Simulation summary

1. B7NAs6 (I-4m2): GFN1-xTB (tight binding) (remark: without LO-TO splitting) top zone-centre optical mode 815 cm^-1
2. Sc2O3 (scandium(III) oxide) (Pbca): DFT-PBEsol (remark: without LO-TO splitting) top zone-centre optical mode 684 cm^-1 [lab value: Sc2O3 (Ia-3): highest zone-centre phonon = 669 cm⁻¹ (powder, Raman)]
3. NbIr4Al (F-43m): DFT-PBEsol (remark: without LO-TO splitting) top zone-centre optical mode 297 cm^-1
4. SrGa2 (strontium digallide) (P6/mmm), +4.5% strain along the [1-100] axis, no transverse cell relaxation: DFT-r2SCAN (remark: without LO-TO splitting) top zone-centre optical mode 206 cm^-1
5. ScTaNi4Ga2 (P-6m2): MACE-MPA-0 (machine-learned potential) (remark: without LO-TO splitting) top zone-centre optical mode 249 cm^-1
6. SrTiP2O8 (P-3m1): MACE-MPA-0+D3(BJ) (machine-learned potential) (remark: without LO-TO splitting) top zone-centre optical mode 1136 cm^-1
7. HoInSe2 (R-3m): PET-OMat-S (machine-learned potential) (remark: without LO-TO splitting) top zone-centre optical mode 157 cm^-1
8. Pb2CaNSb (P4/mmm): PET-OMat-S (machine-learned potential) (remark: without LO-TO splitting) top zone-centre optical mode 367 cm^-1
9. C6H13ClN2 (Cmc21), 3 GPa: rVV10 (remark: without LO-TO splitting) top zone-centre optical mode 3124 cm^-1
10. Mg2SnSiN4 (I-42m): DFT-PBEsol (remark: without LO-TO splitting) top zone-centre optical mode 775 cm^-1
11. CuAlSiO4 (I-4): SevenNet-0+D3(BJ) (machine-learned potential) (remark: without LO-TO splitting) top zone-centre optical mode 895 cm^-1
12. V2Al (I4/mmm): DFT-PBEsol (remark: without LO-TO splitting) top zone-centre optical mode 353 cm^-1
13. Nb3V3RhGa (R3): PET-OMat-S (machine-learned potential) (remark: without LO-TO splitting) top zone-centre optical mode 294 cm^-1
14. BeAg2HfS4 (I-42m): DFT-PBEsol (remark: without LO-TO splitting) top zone-centre optical mode 478 cm^-1
15. CaNbB4 (P6/mmm): PET-OMat-S (machine-learned potential) (remark: without LO-TO splitting) top zone-centre optical mode 750 cm^-1
16. Mn4Fe2GaSn (Pmmm): DFT-PBEsol (remark: without LO-TO splitting) top zone-centre optical mode 304 cm^-1
17. CsTlAg2Br4 (I222): DFT-r2SCAN (remark: without LO-TO splitting) top zone-centre optical mode 222 cm^-1
18. Fe4Pt3Ni (C2/m): EAM (force field) (remark: without LO-TO splitting) top zone-centre optical mode 252 cm^-1
19. AuCu2GeTe4 (I-42m): PET-MAD-S 1.6 (machine-learned potential) (remark: without LO-TO splitting) top zone-centre optical mode 214 cm^-1
20. Rh2B3 (P63/mmc): DFT-PBEsol (remark: without LO-TO splitting) top zone-centre optical mode 647 cm^-1
21. KBiHfTiO6 (F-43m): DFT-PBEsol (remark: without LO-TO splitting) top zone-centre optical mode 856 cm^-1
22. Ag3Cu3Ga2 (Pmmm): DFT-PBEsol (remark: without LO-TO splitting) top zone-centre optical mode 206 cm^-1
23. BaMg2Si2O7 (C2/c), +3% (001) biaxial strain: DFT-r2SCAN (remark: without LO-TO splitting) top zone-centre optical mode 1041 cm^-1
24. Mg3BN3 (P4/mmm), +0.75% biaxial strain in the (100) plane: DFT-HSE06 (remark: without LO-TO splitting) top zone-centre optical mode 1784 cm^-1